Q: What does PET-OMAD-S (machine-learned potential) give for calcium thioaluminate (space group No. 97) (+0.8% uniaxial strain along [100])?
A: The energy relative to the unstrained cell is 0.156 meV/atom and the uniaxial stress, positive in tension is 0.310 GPa.

Task: estimate the r2SCAN meta-GGA result for MgCu2GeSe4 (space group I-4) (on the lattice of MgCu2SnSe4).
Answer: mean distance to the nearest neighbour 2.473 Å and mean distance from the Ge site to its 4 nearest neighbours 2.446 Å

Q: What does SevenNet-l3i5+D3(BJ) (machine-learned potential) give for NaYSn<sub>2</sub>O<sub>6</sub> (space group No. 123)?
A: The volume is 13 Å³ per atom.

Q: What does DFT (PBEsol) give for SrCa<sub>2</sub>In<sub>2</sub>As<sub>4</sub> (space group No. 1) (Cm order)?
A: The energy relative to the C2/m order is -5.530 meV/atom.

Q: What does r2SCAN meta-GGA give for RhNiSi3Ge (space group P2/m) (remark: doubtful: the average over energy may be far from the value at the Fermi level itself, and can even change the other way)?
A: The density of states within about 0.4 eV of the Fermi level is 0.232 states/eV per atom.

Task: estimate the r2SCAN meta-GGA result for LaCuGe (space group No. 187) (+0.75% biaxial strain in the (0001) plane).
Answer: volume 22 Å³ per atom

Task: estimate the PET-MAD-S 1.6 (machine-learned potential) result for Ag<sub>4</sub>CuBr<sub>5</sub> (space group No. 160).
Answer: volume 28 Å³ per atom

Q: What does HSE06+D3 give for beta-diarsenic tritelluride (+2.25% biaxial strain in the (0001) plane)?
A: The computed smallest direct gap is 0.257 eV, the energy relative to the unstrained cell is 7.844 meV/atom and the mean in-plane stress, positive in tension is 2.001 GPa.
Experiment gives unstrained As2Te3 (alpha, monoclinic, C2/m) a band gap of 0.46 eV.

Task: estimate the DFT (PBEsol) result for Rb<sub>3</sub>IrH<sub>6</sub> (space group No. 225) (at 3 GPa).
Answer: median energy of the optical transitions 7.204 eV

Q: What does DFT (PBEsol) give for Mg2Hg2ZnTe5 (space group I-4m2) (+2% biaxial strain in the (001) plane)?
A: The mean electron effective mass is 0.06 electron masses.

Q: What does rVV10 give for C<sub>2</sub>H<sub>4</sub>N<sub>2</sub>S<sub>2</sub> (space group No. 14) (remark: doubtful)?
A: The hole mass (harmonic mean over directions) is 1.605 m_e.

Task: estimate the DFT (PBEsol) result for Sc<sub>2</sub>TiO (space group No. 194).
Answer: volume 15 Å³ per atom

Task: estimate the PBEsol+SOC result for Hf4Fe3Co (space group P4/mmm).
Answer: net magnetic moment 0.1 μB per atom

Task: estimate the DFT-LDA result for Cs2SnBrI3 (space group I4mm) (remark: doubtful: it includes the strain energy of another functional's geometry).
Answer: formation energy -1.4 eV per atom

Task: estimate the r2SCAN-L result for stannic selenide (space group No. 166).
Answer: computed smallest direct gap 0.750 eV
When SnSe2 (phase not stated) is measured, the smallest direct gap is 1.97 eV (single crystal, 77 K, allowed direct transitions, n-type, optical absorption).

Task: estimate the PBE0 result for CdZnSe2 (space group Pna21) (on the lattice of CdZnS2).
Answer: computed band gap 3.1 eV
When unstrained CdZnSe2 (alloy, F-43m) is measured, the band gap is 2.1 eV (experimental value quoted from Adachi's 2009 compilation).

Task: estimate the r2SCAN meta-GGA result for MgZn3Hg2Te6 (space group C2).
Answer: hole mass (harmonic mean over directions) 0.224 m_e

Task: estimate the HSE06+D3 result for C<sub>4</sub>H<sub>6</sub>O<sub>2</sub> (space group No. 43) (at 4 GPa).
Answer: computed smallest direct gap 6.316 eV

Task: estimate the MS-B86bl result for AlB<sub>4</sub>Sb<sub>3</sub>As<sub>2</sub> (space group No. 160) (+2.25% uniaxial strain along [11-20]) (remark: doubtful: the cells may differ in a second way, such as a distortion that only some of them made, so their differences needn't come from the stated change).
Answer: density of states within about 0.2 eV of the Fermi level 0.231 states/eV per atom

Q: What does EAM (force field) give for Co<sub>4</sub>Cu<sub>5</sub> (space group No. 139)?
A: The shear modulus (Hill average) is 60.55 GPa, the Young's modulus (Hill average) is 157.8 GPa, the elastic constant C11 is 240.5 GPa, the elastic constant C12 is 49.95 GPa, the elastic constant C13 is 112.1 GPa and the elastic constant C33 is 174.0 GPa.

Q: What does DFT (PBEsol) give for Ba<sub>5</sub>Bi<sub>2</sub>OTe (space group No. 123)?
A: The mean electron effective mass is 0.16 electron masses.

Q: What does DFT-LDA give for Ba<sub>2</sub>Ca<sub>2</sub>Sb<sub>2</sub>Se (space group No. 139)?
A: The hole mass (harmonic mean over directions) is 0.388 m_e.

Task: estimate the r2SCAN meta-GGA result for Pb<sub>4</sub>GeSi<sub>7</sub> (space group No. 156) (remark: doubtful: the cell's symmetry or starting geometry may have kept it from a lower structure).
Answer: lattice constant a 3.800 Å, lattice constant c 25.23 Å, density 5.779 g/cm³, mean distance to the nearest neighbour 2.519 Å, shortest distance from Pb to its first shell of neighbours 2.702 Å and longest distance from Pb to its first shell of neighbours 3.456 Å

Task: estimate the HSE06 hybrid DFT result for U<sub>2</sub>Zr (space group No. 191).
Answer: density of states within about 0.2 eV of the Fermi level 0.992 states/eV per atom and mean Fermi velocity 3.345 10⁵ m/s